Ca2Ge [Fm-3m] by r2SCAN → V/N 31 Å³ per atom; vs lab value: Ca2Ge (P63mc): volume 31.39 Å³/atom (diffraction)
BaGeO3 [P212121, orthorhombic] by r2SCAN → mean electronic dielectric constant ε∞ 3.074, mean long-wavelength refractive index 1.753; vs lab value: BaGeO3 (hexagonal): refractive index 1.678 (at 589 nm, least principal value)